Compound; Symmetry; observed; Theory; Atomic volume [Å³/atom]
C15 CaAl2; Fd-3m; volume = 21.49 Å³/atom (diffraction); optB88-vdW; 21.1
VOCl; Pmmn; volume = 16.44 Å³/atom (diffraction); r2SCAN+U+rVV10; 16.4